Calculated properties

AlBa2GeP (#11), keeping the Ba2AlSnP lattice by DFT-LDA → calculated band-gap energy 0.26 eV
YCuO3 (Pm-3m), on the lattice of LaCuO3 by HSE06 hybrid DFT → calculated band-gap energy 0.00 eV
Sr3NiO4 (R-3c), on the lattice of Ba3NiO4 by PBEsol+DMFT → calculated band-gap energy 2.86 eV
In (#229) by SCAN+rVV10 → calculated band-gap energy 0.00 eV; vs measured: In (I4/mmm): band gap 0 eV (a metal, no gap)
4H-SiC, [1-100], [11-20] shear strain component = +3% by r2SCAN meta-GGA → calculated band-gap energy 2.36 eV; vs measured: unstrained SiC (4H, P63mc): band gap 3.26 eV (below 5 K)
CdO (Fm-3m), +1% biaxial strain in the (001) plane by rev-vdW-DF2 → calculated band-gap energy 0.00 eV; vs measured: unstrained CdO (rocksalt, Fm-3m): band gap 0.84 eV (300 K, indirect)
Ga3N2As (I-4m2) by HSE06 hybrid DFT → calculated band-gap energy 0.00 eV
Mn2CoPd9 intermetallic (#123) by DFT (PBEsol) → calculated band-gap energy 0.00 eV
In2Al2BP5 (Cm), +1.2% biaxial strain in the (010) plane by r2SCAN meta-GGA → calculated band-gap energy 0.98 eV
Fe3Co3Pt2 intermetallic (#69), (010) in-plane biaxial strain of -0.75% by HSE06 hybrid DFT → calculated band-gap energy 0.00 eV
magnesium gold indium sulfide Mg2AuInS4 (#25) by AM05 → calculated band-gap energy 0.23 eV
beryllium cadmium sulfide BeCd6S7 (#160) by r2SCAN meta-GGA → calculated band-gap energy 1.67 eV
C7H13ClN2O5 (#14) by r²SCAN+D3(BJ) → calculated band-gap energy 4.76 eV
U2N2Te (#139) by DFT-LDA → calculated band-gap energy 0.00 eV
SbPS (#129) by r²SCAN+D3(BJ) → calculated band-gap energy 0.00 eV
zinc-blende Si0.5Ge0.5 (#216), +2% uniaxial deformation along [001] by PBE0 → calculated band-gap energy 1.63 eV; vs measured: Si0.5Ge0.5 (alloy, amorphous): optical gap 1.43 eV (film, hydrogenated a-Si,Ge:H, about 50 at.% Ge, magnetron sputtered, Tauc plot)
MnAl6Ga2 intermetallic (#189) by PBEsol+DMFT → calculated band-gap energy 0.00 eV
AgPt2CoAl4 intermetallic (#65) by HSE06 hybrid DFT → calculated band-gap energy 0.00 eV
Ti2Mo3 intermetallic (#166) by r²SCAN+SOC → calculated band-gap energy 0.00 eV
magnesium mercury platinum silicide MgHgPt3Si (#160), keeping the MgZnPt3Si lattice by DFT-LDA → calculated band-gap energy 0.00 eV
L12 Pt3Ag (Pm-3m), -1% uniaxial strain along [110] by DFT-LDA → calculated band-gap energy 0.00 eV
NbLaSrBaO6 (#8) by evGW0@r²SCAN → calculated band-gap energy 5.11 eV
zirconium chromium aluminum carbide ZrCr3Al2C2 (#156) by HSE06 hybrid DFT → calculated band-gap energy 0.00 eV
cobalt gallium germanide CoGaGe (#62) by BEEF-vdW → calculated band-gap energy 0.00 eV